Benchmark for Pd2In (Pnma)

Formation energy
- calculated, PET-OMat-S (machine-learned potential): -0.519 eV/atom
- calculated, r²SCAN+rVV10: -0.579 eV/atom
- calculated, DFT-PBE: -0.507 eV/atom
- calculated, DFT-PBEsol: -0.536 eV/atom
- calculated, DFT-r2SCAN: -0.567 eV/atom
- calculated, PET-OMAD-S (machine-learned potential): -0.533 eV/atom
- measured: -181.2 kJ/mol, or -0.6261 eV/atom (formation enthalpy, powder, 320 K, liquid-tin solution calorimetry)